| compound | space group | measured | functional | result |
|---|---|---|---|---|
| Ti3Mn4GaH | P4/mmm | - | r²SCAN | net magnetic moment μ 0.00 μ_B/atom |
| Mo₃Ni₂O₈ | P6₃mc | band gap = 1.7 eV (polar hexagonal A2Mo3O8 (kamiokite type), single crystal, optical transmittance) | HSE06 | calculated electronic band gap 2.85 eV |